DFT results

Calculations on Ca₂Hf₃ZrIr₄ [C222] with PET-OMAD-S (machine-learned potential) yield a max. Γ phonon freq. (computed cell) of 231.9 cm⁻¹ and an enthalpy of mixing ΔH_mix from the I4/mmm end members CaHf₂Ir₂ and CaZr₂Ir₂ of 0.894 meV/atom.

Calculations on FeP [Cmcm] with OFR2 yield a volume per atom of 10.9 Å3/atom. Measurements on FeP (Pna21) find a volume of 11.65 Å³/atom (diffraction).

With r2SCAN, we obtain for Ba₂MgS₃ [Immm] (remark: doubtful) a hole effective mass (harmonic mean over directions) of 0.713 m0.

With DD-r²SCANH, we obtain for chalcopyrite MgSiP₂ (-1.5% strain applied along the [001] axis) a calculated smallest valence-to-conduction band gap at the same k-point of 2.060 eV. Experimentally, unstrained MgSiP2 (chalcopyrite, I-42d) has a band gap of 2.34 eV (UV-vis-NIR transmittance).

With r2SCAN, we obtain for Sc₃RuPt₂ [P4/mmm] a bulk resistivity × MFP, c direction of 25.01 10⁻¹⁶ Ω m².

Calculations on ZnHgTe2 [P3m1] with PBEsol yield a formation energy of -0.26 eV/atom.

With MACE-MPA-0 (machine-learned potential), we obtain for HfZrN [Pmn21] a bulk modulus B of 176 GPa.

With LDA, we obtain for Na₃HF₂ [Immm] a formation energy of -2.01 eV/atom.